First-principles data

According to AM05, AlIn6N7 [I-4m2, #119] (remark: doubtful: it includes the strain energy of another functional's geometry) has a formation enthalpy of -0.22 eV atom⁻¹.

According to r²SCAN+SOC, SnIn [P4/mmm, #123] (+1% [100] uniaxial strain) (remark: doubtful: the k-mesh, or the interpolation on it, may be too coarse) has a mean atomic volume of 27.0 Å³ per atom.

According to vdW-DF2, Ar [Pm-3n, #223] (external pressure of 1.5 GPa) (remark: doubtful: the pseudopotential, basis or grid may have caused an error; without LO-TO splitting) has a highest optical phonon frequency at Γ of 174 1/cm.

At the PBEsol level, InAuHf [F-43m, #216] (remark: doubtful) shows an average high-frequency dielectric constant of 21.55 and a direction-averaged n(0) of 4.642.

At the HSE06+D3(BJ) level, ordered Al0.75In0.25Se2 [Cm, #8] shows a calculated VBM–CBM gap of 1.18 eV.

At the PET-OMAD-S (machine-learned potential) level, Zn3CaTe4 [P-4m2, #115] shows a minimum optical phonon frequency ω_min at the Γ point (imaginary modes negative) of 19.01 1/cm.

According to TPSSh, kesterite-type ZnCu2GeSe4 has a calculated VBM–CBM gap of 0.80 eV. In the lab, ZnCu2GeSe4 (I-4) shows a band gap of 1.38 eV (powder, diffuse reflectance).

At the PBEsol level, Ir2PtNiAl2 [P4mm] (remark: without LO-TO splitting) shows a highest optical phonon frequency at Γ of 390 1/cm.

At the rVV10 level, ordered SnSe0.5S0.5 [Pm, #6] shows a highest Γ-point phonon frequency of the simulation cell of 227.1 1/cm and a ΔH_mix relative to SnS (P21/m) and SnSe (P21/m) of 7.101 meV atom⁻¹.

At the PBEsol level, PdCu [C2/m] (on the lattice of PdAu) (remark: without LO-TO splitting) shows a highest optical phonon frequency at Γ of 141 1/cm.

According to LDA+SOC, Ga [Cmcm] (at 3 GPa) has a mean density of states in a window of roughly ±0.2 eV centred on EF of 0.363 states/eV per atom and an average vF of 14.77 10⁵ m/s.

According to PBEsol0, KBrCl2 [R-3m, #166] (sheared by +4.5% between the [1-100] and [0001] axes) has a calculated VBM–CBM gap of 4.58 eV.